Calculated properties

We ran r²SCAN on InPt4Sr [F-43m] and found that its lattice constant a is 7.685 Å, its density is 14.38 g/cm³ and its mean distance to the nearest neighbour is 2.864 Å.
When Ca2Zn2OSe2F2 [I4/mmm] is calculated with r²SCAN, the formation energy is -2.34 eV/atom.
When V2PtSi2 [P4/mbm] (lattice fixed to that of PtNi2Si2) is calculated with OFR2, the calculated band gap is 0.00 eV.
When YSi2 [P6/mmm] (-0.8% uniaxial strain along [0001]) is calculated with SOGGA, the lowest optical phonon at the zone centre (negative if imaginary) is 155.1 cm⁻¹.
When spinel Mg2GeO4 is calculated with WC, the formation energy is -2.47 eV/atom.
We ran PET-OMAD-S+D3(BJ) (machine-learned potential) on Cd2Ga2S5 [P-3m1] and found that its formation energy is -0.70 eV/atom.
Experimentally, unstrained SiO2 (P42/mnm) has a volume of 7.79 Å³/atom (diffraction). We ran r²SCAN on stishovite (SiO2) [P4_2/mnm] (-2% uniaxial strain parallel to [100]) and found that its volume is 7.7 Å³/atom.
When Al2BiLaO6 [Imm2] (+1.5% uniaxial strain parallel to [100]) is calculated with SevenNet-0 (machine-learned potential), the lowest optical phonon at the zone centre (negative if imaginary) is -41.95 cm⁻¹.
When Ga4CdP4Se [R3m] (+1% uniaxial strain parallel to [0001]) is calculated with MACE-MPA-0 (machine-learned potential), the energy relative to the unstrained cell is 0.800 meV/atom and the uniaxial stress, positive in tension is 1.150 GPa.
We ran PBEsol on ordered Nb2In0.5Ga0.5 [C2/m] and found that its elastic Debye temperature is 336.7 K.
When GaSnAgF6 [P312] (pressure: 5 GPa) is calculated with r²SCAN, the change in volume is -7.454 %.
We ran Stillinger-Weber (force field) on Zn2SeTe [R3m] (+2% biaxial strain in the (0001) plane) and found that its energy relative to the unstrained cell is 8.736 meV/atom and its mean in-plane stress, positive in tension is 2.583 GPa.
When BiY2O2 [I4/mmm] is calculated with PBEsol (remark: without LO-TO splitting), the highest zone-center phonon frequency is 535 cm-1.
When GeSi11 [Pmm2] is calculated with PET-OMAD-S (machine-learned potential), the volume is 20.2 Å³/atom.
We ran HSE06 on ordered Na2S0.5Se0.5 [R-3m] and found that its calculated band gap is 3.14 eV.
We ran LDA on RhRu4MoNb2 [P4/mmm] and found that its density of states within about 0.2 eV of the Fermi level is 1.060 states/eV per atom.